- Ga2Al3As5 (P1), neutral Al-on-Ga antisite (site 1 of 2), 30-atom cell: PBEsol0 computed widest band gap in the vicinity of the Fermi level 2.620 eV, computed HOMO-LUMO energy gap ΔE$_{HL}$ 2.620 eV
- dhcp Co (P6$_3$/mmc): MEAM (force field) cell volume per atom 11.1 A^3/atom [measured: Co (Fm-3m): volume = 11.17 Å³/atom (diffraction)]
- orthorhombic titanium tantalum palladium silicide (Ti$_2$TaPd$_3$Si$_3$) (Amm2): r2SCAN D(E) averaged from about 0.4 eV below to about 0.4 eV above E$_F$ 0.516 states/eV per atom
- PtTe2 (P-3m1): PBE D(E) averaged from about 0.2 eV below to about 0.2 eV above E$_F$ 0.423 states/eV per atom
- rhombohedral yttrium scandium indium nitride (YScIn$_2$N$_4$) (R-3m): PBEsol computed energy band gap 1.90 eV
- hexagonal WAl$_5$ intermetallic (P6$_3$22), neutral W vacancy (VW), 48-atom cell, W-rich: r2SCAN (remark: doubtful) ΔE$_f$ 2.90 eV
- trigonal C$_4$Si$_3$Ta (P3m1), vanadium incorporated on the Ta sublattice, 1 in 4: PBE D(E) averaged from about 0.4 eV below to about 0.4 eV above E$_F$ 0.216 states/eV per atom, DOS spin polarization near E$_F$ -6.01 %, net μ$_{spin}$ per cell 1.551 Bohr magnetons, largest local spin magnetic moment μ$_{spin}$ 0.515 Bohr magnetons
- rock-salt PbSe(110) surface, 11.0 Å film: revTPSS EA 4.30 eV [measured: PbSe (Fm-3m): electron affinity = 4.2 eV]
- monoclinic SSeSn (P2/m), I incorporated on the Se sublattice (ISe), 1 in 8: PET-OMat-S+D3(BJ) (machine-learned potential) substitution energy E$_{sub}$ -0.17 eV
- orthorhombic GeO$_8$Si$_2$Sn (Immm): rSCAN enthalpy of formation -2.25 eV per atom
- monoclinic Cd$_2$HgS$_2$Se (Cm): Stillinger-Weber (force field) bulk modulus B$_0$ 60 GPa
- CaAu2Cd (Fm-3m), Ag substituting for Au, 1 in 16: LAK (remark: doubtful: it includes the strain energy of another functional's geometry) substitution energy E$_{sub}$ 0.79 eV
- wurtzite AlP(11-20) surface, 3.9 Å film: PBE0@PBE computed energy band gap 3.72 eV [measured: bulk AlP (F-43m): band gap = 2.52 eV (0 K, indirect)]
- GeSi2 (P3m1): HSEsol computed widest band gap in the vicinity of the Fermi level 1.112 eV, computed HOMO-LUMO energy gap ΔE$_{HL}$ 1.112 eV
- rhombohedral B$_{13}$C$_2$ (R-3m), neutral B vacancy (VB) (next to 2 C), 30-atom cell, C-rich: rSCAN (remark: doubtful: it includes the strain energy of another functional's geometry) ΔE$_f$ 0.78 eV
- NbCo2Al (P4/mmm), (110) surface, 5.9 Å film: PBE D(E) averaged from about 0.2 eV below to about 0.2 eV above E$_F$ 0.853 states/eV per atom